Calculated properties

Pt3Ag in Pm-3m, #221 by DFT-LDA → mean Fermi velocity 4.422 10⁵ m/s
cubic rhenium(VI) oxide in Pm-3m, #221, ε_biax = +1.5% in the (110) plane, all other strains zero by GGA-PBEsol → mean Fermi velocity 8.338 10⁵ m/s, energy relative to the unstrained cell 10.14 meV/atom, mean in-plane stress, positive in tension 8.318 GPa
Au in Im-3m by PBE+D3(BJ) → mean Fermi velocity 14.18 10⁵ m/s, elastic constant C11 153.8 GPa, elastic constant C12 164.0 GPa, elastic constant C44 71.77 GPa
Mn3Co in Cmmm, #65 by DFT-LDA → mean Fermi velocity 2.066 10⁵ m/s, spin polarisation near the Fermi level 2.90 %, largest spin moment on one atom 1.252 μB
α-manganese monotelluride, ε_[1-100] = +0.5%, uniaxial by GGA-PBEsol → mean Fermi velocity 2.945 10⁵ m/s, largest spin moment on one atom 3.933 μB; vs experiment: unstrained MnTe (P63/mmc): ordered moment = 4.35 μB (single crystal, for Mn, single-crystal neutron diffraction at 90 K)
TaAl in P4/mmm by r²SCAN → mean Fermi velocity 5.771 10⁵ m/s, Drude plasma energy (mean over directions) 5.514 eV, Drude plasma energy (in the basal plane) 4.842 eV, Drude plasma energy (along c) 6.657 eV, resistivity times mean free path, ρλ (mean over directions) 12.86 10⁻¹⁶ Ω m², resistivity times mean free path, ρλ (in the basal plane) 15.96 10⁻¹⁶ Ω m²
D022 ZrAl3 in I4/mmm by GGA-PBE (remark: doubtful) → mean Fermi velocity 5.924 10⁵ m/s
B2 lithium auride by GGA-PBE (remark: doubtful) → mean Fermi velocity 11.11 10⁵ m/s